CsAlO2 (Fd-3m): theory against experiment

Volume
- calculated, PET-MAD-S 1.6 (machine-learned potential): 16.74 Å³/atom
- calculated, PW91: 17.34 Å³/atom
- calculated, DFT-PBE: 17.28 Å³/atom
- calculated, HSE06+D3: 16.35 Å³/atom
- calculated, DFT (LDA): 16.35 Å³/atom
- calculated, DFT-PBEsol: 16.73 Å³/atom
- calculated, CHGNet 0.3.0 (machine-learned potential): 17.26 Å³/atom
- calculated, r2SCANh: 16.65 Å³/atom
- calculated, RPBE: 17.86 Å³/atom
- calculated, WC: 16.75 Å³/atom
- calculated, LAK: 16.98 Å³/atom
- calculated, r2SCAN+rVV10: 16.6 Å³/atom
- calculated, DFT-r2SCAN: 16.77 Å³/atom
- calculated, DFT-HSE06: 16.77 Å³/atom
- experiment: 16.60 Å³/atom (diffraction)

Lattice constant a
- calculated, DFT-PBE: 8.207 Å
- calculated, DFT-PBEsol: 8.121 Å
- calculated, DFT (LDA): 8.046 Å
- experiment: 8.098 Å (diffraction)